Computed values

the Boltzmann equation for a metal (on r²SCAN's electron-phonon coupling, with PBEsol's spin-orbit correction) predicts that tetragonal Hf2Ge [I4/mcm] has an electron MFP at room temperature (r²SCAN, incl. SOC correction if any) of 9.3 nm, a phonon-limited electrical resistivity at room temperature of 24.00 μΩ-cm, an electrical resistivity of a square nanowire 8 nm wide at room temperature (r2SCAN, with any SOC correction) of 21.1 μΩ-cm, a Drude relaxation time at room temperature (r2SCAN, with any spin-orbit correction) of 14.6 fs, a r2SCAN electrical resistivity anisotropy ratio (max/min, including any SOC correction) of 2.57 and a phonon-limited resistivity at room temperature along the most conductive direction (r2SCAN, with any spin-orbit correction) of 14.22 μΩ-cm. In the lab, Hf2Ge (I4/mcm) shows a resistivity of 40 μΩ cm (polycrystal, 293 K, four-probe).
r²SCAN+rVV10 gives Sr2Ni [C2/m] a bandwidth of hyperbolic dispersion of 0.00 eV, a metric chroma (C*) of 1, a lightness index L* of 75, a redness (a*) of 0.00, a CIE b* of 1 and a smallest principal plasma frequency ħω_p of 1.60 eV.
r2SCAN meta-GGA gives the (101) face of tetragonal BaTi2Nb2O6 [P4/mmm] a surface formation energy of 1.56 J m⁻².
r2SCAN meta-GGA gives LaWN3 [R3c] a bulk modulus of 182 GPa.